Computed values

Q: What does hybrid DFT (HSE06) give for Ca2 Se1 Sr1 Te2 (C2/m, #12)?
A: The energy relative to the composition-weighted average of SrCa2Te3 and SrCa2Se3 in their P-3m1 forms is 20.05 meV per atom.

Task: estimate the DFT (r2SCAN) result for platinum antimonide (PtSb2) (Fm-3m, #225) (remark: without LO-TO splitting).
Answer: highest phonon wavenumber at q = 0 (without LO–TO splitting) 130 1/cm
Experiment gives PtSb2 (Pa-3) a highest zone-centre phonon of 202 cm⁻¹ (single crystal, 295 K, far-infrared reflectivity).

Task: estimate the AM05 result for intermetallic Ti3HfAl8 (P3m1, #156).
Answer: N(E) within ~0.4 eV of E_F 0.473 states/eV per atom

Q: What does r²SCAN+D3(BJ) give for γ-GaSe (R3m, #160)?
A: The average κ_L at 300 K is 18.76 W/(m K), the lattice thermal conductivity perpendicular to the c axis at 300 K is 27.14 W/(m K), the lattice thermal conductivity κ_L along c at 300 K is 1.984 W/(m K) and the mean κ_lat of the monoisotopic crystal at T = 300 K is 19.77 W/(m K).
As measured, GaSe (P-6m2) has a thermal conductivity of 16.2 W/(m K) (single crystal, in the basal plane, 300 K, read from curves of Guseinov & Rasulov 1966) and a thermal conductivity of 2 W/(m K) (single crystal, along c, 300 K, read from curves of Guseinov & Rasulov 1966). As measured, GaSe (phase not stated) has a thermal conductivity of 9 W/(m K) (in the basal plane).

Q: What does HSE06+D3(BJ) give for F1 O1 P1 (Pna21, #33) (remark: without LO-TO splitting)?
A: The highest phonon wavenumber at q = 0 (without LO–TO splitting) is 969 1/cm.

Q: What does DFT (r2SCAN) give for titanium zinc gallium germanide (Ti3ZnGa3Ge2) (P-62m, #189)?
A: The phonon-induced electrical resistivity parallel to the basal plane at 300 K is 69.86 micro-ohm cm, the ρ_c (phonon-limited, 300 K) is 108.2 micro-ohm cm, the electron-phonon coupling constant λ is 0.376 and the electron mean free path at 300 K is 3.624 nm.

Task: estimate the hybrid DFT (HSE06) result for titanium aluminum tin carbide (Ti4AlSnC2) (P-6m2, #187) (remark: doubtful: it includes the strain energy of another functional's geometry).
Answer: ΔH_f -0.84 eV/atom

Task: estimate the hybrid DFT (HSE06) result for PbB2GeO6 (R-3).
Answer: lowest optical phonon frequency at Γ (imaginary shown as negative) 84.75 1/cm